compound	space group	case	theory	remark	result	expt.
HgTe	F-43m	-	B3PW91	doubtful: the run may have ended in a false, metastable or unconverged electronic or spin state	computed smallest direct gap 0.415 eV	band gap = 0 eV (a semimetal, at an unstated temperature)
silicon dioxide (SiO2)	Ibam	-3.6% uniaxial strain along [100], other dimensions held	PBEsol	-	energy relative to the unstrained cell 2.264 meV/atom; uniaxial stress, positive in tension -1.610 GPa	-
SrSiF6	R-3	-	r2SCAN+D3(BJ)-ATM	without LO-TO splitting	top optical phonon 727 cm-1	-
BaBi2Se4	R-3m	on the lattice of BaBi2S4	r2SCAN+rVV10	without LO-TO splitting	top optical phonon 198 cm-1	-
yttrium platinum germanide YPt2Ge2	I4/mmm	-	WC	-	density of states within about 0.2 eV of the Fermi level 0.538 states/eV per atom	-
In5Ga2P5As2	R3m	+1.5% biaxial strain in the (0001) plane	HSE06	-	computed smallest direct gap 0.841 eV; energy relative to the unstrained cell 5.073 meV/atom; mean in-plane stress, positive in tension 2.128 GPa	-
AlBN2	Pm	-	rev-vdW-DF2	-	lowest optical phonon at the zone centre (negative if imaginary) 273.5 cm⁻¹; mean lattice thermal conductivity at 300 K 67.42 W/(m K); mean lattice thermal conductivity at 300 K with a single isotope of each element 68.17 W/(m K)	-
HgGa2Se2Te2	C2	-	rMGGAC	-	computed band gap 1.68 eV	-
Al4AsSb3	R3m	-	HSE06	without LO-TO splitting	top optical phonon 363 cm-1	-
tetragonal indium monotelluride	-	-	HSE06	-	energy of formation -0.38 eV/atom	formation enthalpy = -17.2 kcal/mol, or -0.373 eV/atom (298 K)
NaRb2TlF6	R-3	-	SevenNet-0 (machine-learned potential)	-	energy of formation -2.45 eV/atom	-
Hf4CoSi	I422	on the lattice of Ta4CoSi	PBEsol	-	density of states within about 0.2 eV of the Fermi level 0.811 states/eV per atom; Drude plasma energy (mean over directions) 2.682 eV; Drude plasma energy (in the basal plane) 2.096 eV; Drude plasma energy (along c) 3.577 eV; resistivity times mean free path, ρλ (mean over directions) 18.01 10⁻¹⁶ Ω m²; resistivity times mean free path, ρλ (in the basal plane) 26.62 10⁻¹⁶ Ω m²	-
copper silver chloride Cu3AgCl4	I-42m	+0.8% biaxial strain in the (001) plane	GFN1-xTB (tight binding)	-	lowest optical phonon at the zone centre (negative if imaginary) 57.04 cm⁻¹	-
thallium tantalum sulfide Tl3TaS4	I-43m	-	r2SCAN	without LO-TO splitting	top optical phonon 428 cm-1	-
Sr-Rh-Ni compound SrRhNi	Imma	-	SevenNet-0 (machine-learned potential)	-	energy of formation -0.15 eV/atom	-
Nb-Rh-Al compound NbRh2Al3	P4/mmm	-	PET-OMat-S (machine-learned potential)	-	highest zone-centre vibration of the computed cell 372.9 cm⁻¹	-